DFT results

compound  symmetry  case  experiment  theory  remark  result
ordered ZrTiGe₀.₅Si₀.₅  P4mm, tetragonal  biaxially strained by +1% in the (001) plane  -  OFR2  -  volume 18 Å³ per atom
MgAu₂Sn  P4/mmm, tetragonal  -  -  r2SCAN meta-GGA  -  density 11.60 g/cm³; mean distance to the nearest neighbour 2.955 Å; lattice constant a 4.440 Å; lattice constant c 3.900 Å; mean distance from the Au site to its 12 nearest neighbours 3.016 Å
MgSeO4  I-4  -0.75% biaxial strain in the (001) plane  -  DFT (PBEsol)  -  energy relative to the unstrained cell 0.100 meV/atom; mean in-plane stress, positive in tension -0.112 GPa
3R-WS₂  R3m, rhombohedral  [11-20], [1-100] shear strain component = +1.2%  unstrained WS2 (P63/mmc): highest zone-centre phonon = 438.3 cm⁻¹ (powder, 300 K, infrared reflectance)  r²SCAN+D3(BJ)  without LO-TO splitting  top optical phonon 439 cm⁻¹
TaRu5Si4  P4/mmm  +1.5% biaxial strain in the (110) plane  -  r2SCAN meta-GGA  -  lattice constant a 2.912 Å; lattice constant c 15.54 Å; density 10.07 g/cm³; mean distance to the nearest neighbour 2.498 Å; shortest distance from Ru to its first shell of neighbours 2.435 Å; longest distance from Ru to its first shell of neighbours 2.921 Å
ordered Mg₀.₂Hg₀.₈Se  I-4, tetragonal  -  -  HISS+SOC  -  calculated band gap 0.8 eV
Ba2PtAu  Amm2  at 6 GPa  -  N12  -  volume 27 Å³ per atom
Ta₂NbRu  Fm-3m, cubic  -  -  rSCAN  -  density of states within about 0.2 eV of the Fermi level 0.624 states/eV per atom; mean Fermi velocity 4.815 10⁵ m/s